Simulation summary

## NiAs-type TiAs
PET-MAD-S 1.6 (machine-learned potential) results
remark: without LO-TO splitting
highest-frequency Γ mode without LO–TO splitting: 267 cm-1

## ordered Mg0.5Zn0.5Te (space group P3m1), +4.5% biaxial strain parallel to (11-20)
LAK results
strain energy: 30.94 meV per atom
average in-plane stress (tensile positive): 3.270 GPa

## PbSi4C5 (space group P3m1)
PET-OMAD-S (machine-learned potential) results
wavenumber of the lowest-lying optical phonon at the Brillouin zone centre (negative if imaginary): 74.87 cm-1

## PdMg intermetallic (space group R-3m)
r2SCAN results
volume per atom: 16.4 Å³ per atom
observed: PdMg (Pm-3m): volume 15.78 Å³/atom (diffraction)

## β-NiZn (space group Pm-3m)
PBE results
mass density: 8.561 g/cc
mean nearest-neighbor separation: 2.500 angstrom
cell parameter a: 2.887 angstrom
average nearest-neighbor distance at the 8-coordinate Ni site: 2.500 angstrom
observed: a = 2.914 Å (β, CsCl type, high-temperature phase, above 890°)

## HfMn6Sn6 intermetallic (space group P6/mmm)
PBE results
largest on-site spin moment: 2.330 μB
observed: ordered moment 2.18 μB (powder, for Mn, 2 K, neutron diffraction)

## TlFeSiO4 (space group P213)
PBE+U results
computed gap between occupied and unoccupied bands at the sampled k-points (may overestimate the band gap, reported as 0 below 0.1 eV): 3.11 eV

## ordered Ba0.5Sr0.5ZrO3 (space group Amm2), +1% biaxial strain parallel to (001)
PBEsol results
strain energy: 2.511 meV per atom
average in-plane stress (tensile positive): 2.965 GPa